First-principles data

Within r2SCAN, Sn3Ce in Pm-3m is found to have a magnetic moment of 0.26 μB per atom.

Within r²SCAN+rVV10, TiCr3Te8 in R-3m is found to have a magnetic moment of 0.64 μB per atom.

IrBa2O4 in I4/mmm was studied in r2SCAN, where its magnetic moment equals 0.12 μB per atom.

ReFeCa2O6 in P21/c was studied in r2SCAN, where its magnetic moment equals 0.30 μB per atom. In the lab, ReFeCa2O6 (P21/c) shows a saturation moment per atom of 0.312 μB (polycrystal, 4 K, extraction magnetometry at 30 T).

Within r2SCAN, V2CaO5 in Pmmn is found to have a magnetic moment of 0.00 μB per atom.

Cu3YO4 in Pm-3n was studied in r2SCAN, where its magnetic moment equals 0.00 μB per atom.

Within r2SCAN, Gd2GeO5 in P21/c is found to have a magnetic moment of 0.00 μB per atom.

Within r²SCAN+rVV10, Nb(HPO3)2 in P-1 is found to have a magnetic moment of 0.00 μB per atom.

NiBi12O20 in I23 was studied in r2SCAN, where its magnetic moment equals 0.12 μB per atom.

V2O5P in I41/amd was studied in r2SCAN, where its magnetic moment equals 0.62 μB per atom. Measurements on VP0.5O2.5 (alloy, C2/c) find a saturation moment per atom of 0.0775 μB (2 K, magnetisation).

bismuth ferrite in R3m was studied in r²SCAN+U, where its magnetic moment equals 0.00 μB per atom. In the lab, BiFeO3 (perovskite) shows a saturation moment per atom of 0.01 μB (in a saturating field, 5 K, weak ferromagnetism of canted antiferromagnet, epitaxial film, SQUID magnetometry).

Ga3CuEu in I4mm was studied in r2SCAN, where its magnetic moment equals 0.00 μB per atom.

Within r²SCAN+rVV10, V2S9 in C2/c is found to have a magnetic moment of 0.00 μB per atom.

Within r²SCAN+U, MoGaO4 in I41md is found to have a magnetic moment of 0.00 μB per atom.

iron(II) perrhenate in C2/m was studied in r²SCAN+U+rVV10, where its magnetic moment equals 0.36 μB per atom.

florenskyite (FeTiP) was studied in r2SCAN, where its magnetic moment equals 0.00 μB per atom.

Ti3La6S14 in P3 was studied in r2SCAN, where its magnetic moment equals 0.00 μB per atom.

Within r²SCAN+U, FeSr2BaO5 in Immm is found to have a magnetic moment of 0.44 μB per atom.

TlCu2TeCl8 in P-1 was studied in r²SCAN+rVV10, where its magnetic moment equals 0.08 μB per atom.

Within r²SCAN+U, ZnFe2Se4O12 in Pc is found to have a magnetic moment of 0.00 μB per atom.

Within r²SCAN+U, VBa2F6 in P21/c is found to have a magnetic moment of 0.33 μB per atom.

RuScCa2O6 in P21/c was studied in r2SCAN, where its magnetic moment equals 0.00 μB per atom.

Within r²SCAN+rVV10, AuPd2F6 in C2/m is found to have a magnetic moment of 0.00 μB per atom.

Within r2SCAN, RuMnO4 in I41md is found to have a magnetic moment of 0.00 μB per atom.